## rhombohedral K₂SnSi₂O₇ in R-3, rhombohedral
HSE06 results
calculated band gap: 5.91 eV

## monoclinic Ba₂OsN₄ in P2₁/m, monoclinic
r2SCAN results
E_form: -0.65 eV atom⁻¹

## rhombohedral BiSn₂Te₂ in R-3m, rhombohedral
r2SCAN results
photon-energy span of the hyperbolic band: 0.00 eV
C* value in CIELAB colour space: 4
lightness L*: 89
color coordinate a*: -1
CIELAB b*: -4
α_sol (flat surface): 26 %

## Ga6S7 in P3m1
r2SCAN results
crystal density: 3.74 g/cm³
cohesive energy: 3.66 eV atom⁻¹

## tetragonal K₂OSeCl₄ in P4mm, tetragonal
HSE06 results
calculated direct band gap: 3.95 eV

## NaBe2As2 in P-3m1
PBEsol with the coupling to phonons results
Sommerfeld constant γ: 5.15 mJ/(mol K²)

## tetragonal TlInSe2 in I4/mcm
HSE06 results
calculated direct band gap: 1.10 eV
calculated E_g^SOC: 0.89 eV
measured: smallest direct gap = 1.36 eV (TlSe type, single crystal, forbidden direct transition fit, optical absorption), band gap = 1.12 eV (thermal gap from electrical transport)

## hexagonal ThOs₃Al₂ in P6/mmm, hexagonal
PBE results
mean atomic volume: 17.6 Å^3/atom

## InSeBr in R3m
a calculation of effective masses (r2SCAN on HSE06+D3's structure, without spin-orbit coupling) results
smallest principal effective mass of holes: 0.83 m₀
effective hole mass m_h* along the direction of largest mass: 19.54 m₀
splitting between the top two valence bands at the VBM: 0.00 eV
smallest vertical gap to the next band up among states near the conduction band edge: 2.92 eV
minimum splitting between the top two valence bands near the VBM: 0.00 eV

## tetragonal LiAg₂CoF₆ in I4/m, tetragonal, no spin
r2SCAN+U results
crystal density: 5.84 g/cm³

## hexagonal La₂H₅ in P6₃/mmc, hexagonal
r2SCAN+rVV10 results
majority-minus-minority spin polarisation of the current: 0.0 %
rms electron velocity at the Fermi level: 3.57 10⁵ m/s
minimum plasma frequency over all directions: 1.74 eV
resistivity–mean free path product: 31.3 10⁻¹⁶ Ω m²
product of bulk resistivity and mean free path along the most favourable axis: 25.6 10⁻¹⁶ Ω m²
resistivity times electron mean free path along the axis where the product is largest: 56.6 10⁻¹⁶ Ω m²

## monoclinic CsRb₂I₆Br in Cm, monoclinic
r2SCAN+rVV10 results
mean atomic volume: 43.8 Å^3/atom

## rhombohedral Li₂ZnTi₃O₈ in R3m, rhombohedral
HSE06 results
calculated direct band gap: 4.09 eV

## HfSeS2 in Pm
r2SCAN+D4 results
crystal density: 6.16 g/cm³
E_compound − E_competing phases: 25 meV per atom

## TeSe2 in P-3m1
r2SCAN+rVV10 results
E_form: 0.00 eV atom⁻¹

## tetragonal CaGaP in P4/nmm, tetragonal
the learned potential PET-MAD, at its own relaxed structure and not DFT's results
MLIP-relaxed volume: 23.40 Å^3/atom
formation energy from a machine learning potential at its own optimized geometries: -0.807 eV atom⁻¹
ML-potential decomposition energy (negative if stable, all structures relaxed with the same potential): 157 meV per atom